Calculated properties

r²SCAN gives Ni5Sb5YZr3 in P1 a computed EP at the smallest direct gap of 0.03 eV. HSE06 gives CuNaSb2 in Pna2_1 a computed smallest direct gap of 1.07 eV, a calculated density of 5.45 g/cc and a ΔE vs. competing phases of 49 meV atom⁻¹. the Boltzmann equation for a metal (on r2SCAN's electron-phonon coupling, with PBEsol's spin-orbit correction) gives Pt3RhW2 in Pmm2 (spin-orbit: if heavy) a r2SCAN electron-phonon resistivity at 300 K, SOC-corrected where applicable of 13.88 μΩ-cm, a phonon-limited resistivity at 300 K along the most conductive direction (r2SCAN, with any spin-orbit correction) of 7.73 μΩ-cm, a ratio of worst-direction to best-direction resistivity in r2SCAN, after any SOC correction of 5.60, an electron mean free path λ at 300 K (r2SCAN, with any SOC correction) of 7.7 nm, a Drude relaxation time at 300 K (r2SCAN, with any spin-orbit correction) of 10.2 fs and a resistivity of a square wire of width 8 nm at 300 K of 11.6 μΩ-cm. r²SCAN predicts that B3V2 in Cmcm has a r2SCAN square-wire resistivity ρ (w = 8 nm, T = 300 K) of 20.4 μΩ-cm. r²SCAN gives HfTi2TaN4 in P-3m1 a bulk modulus B0 of 302 GPa. r2SCAN+rVV10 gives ZrSnSi2Se6 in R3 a G of 17 GPa and an E-modulus of 42 GPa. GW (G0W0@r2SCAN) gives Rb2CuNbTe4 in Fddd (start: r²SCAN) a computed band-gap energy of 1.45 eV. r²SCAN gives CN2Sr in Pnnm a calculated density of 3.12 g/cc, a ΔE vs. competing phases of -416 meV atom⁻¹ and a crystal binding energy relative to isolated atoms of 5.72 eV per atom. Experiment gives C2H5O2N (P31) a volume of 7.71 Å³/atom (100 K, diffraction). r2SCAN+rVV10 gives γ-glycine (C2H5O2N) a volume of 7.5 A^3/atom. r²SCAN predicts that Co3Ge2Mn3P in P-62m has a volume of 12.3 A^3/atom. r²SCAN gives MgPbS2 (10-11) in R-3m a γ_surf of 0.38 J m⁻². r2SCAN+rVV10 predicts that chalcopyrite InLiTe2 (1 1 0) has an ionization energy of 5.84 eV.